Calculated properties

Calculations on Na2PbSb2 in Ibam with HSE06 hybrid DFT yield a near-Fermi-level density of states (DOS, window half-width ≈ 0.2 eV) of 0.061 states/eV per atom.

Calculations on MoCu3Al2 in P4/mmm with PET-OMat-S (machine-learned potential) yield a bulk modulus B of 146 GPa.

Calculations on cubic Mg2Si in Fm-3m, cubic with sX-LDA yield a calculated energy band gap of 0.3 eV. Experiment gives it a band gap of 0.78 eV (0 K).

With DFT-LDA, we obtain for cubic Pt in Fm-3m, cubic (+3% uniaxial strain along [001]) a volume of 15 Å³ per atom. Experiment gives unstrained Pt (Fm-3m) a volume of 15.08 Å³/atom (diffraction).

Calculations on rhombohedral RbK2LaBr6 in R3, rhombohedral with N12-SX yield a calculated direct gap E_g,dir of 5.907 eV.

Calculations on monoclinic Ga2TaNbO8 in P2, monoclinic with DFT (PBEsol) yield a formation energy of -2.4 eV/atom.

Calculations on K3Ag3AsP in R3m with DFT (PBEsol) yield an electron effective mass of 0.26 m0.

Calculations on orthorhombic Na2AgBr3 in Immm, orthorhombic with rMGGAC yield an electron effective mass of 0.36 m0.